Computed values

compound & symmetry & system & method & computed Eg [eV] & observed \\
\hline
ZrNiCuIn & F-43m & - & r²SCAN & 0.00 & - \\
Ti3In & Cmcm & - & HSE & 0.00 & - \\
Sc8Te3Se9 & C2 & +4.5% biaxial strain in the (010) plane & LC-ωPBE & 5.80 & - \\
BaZrHf2O7 & C2 & - & GGA-PBEsol & 3.61 & - \\
La2CrIr3P4 & P-4m2 & - & HSE & 0.00 & - \\
tungsten oxytetrabromide & I4 & -2.25% biaxial strain in the (001) plane, other dimensions held & B3PW91 & 2.04 & - \\
ZrIr3Ge2Si2 & Pm & - & HSE03+SOC & 0.00 & - \\
AgAlSe2 & R3m & - & HSE & 0.00 & AgAlSe2 (I-42d): band gap = 2.5 eV \\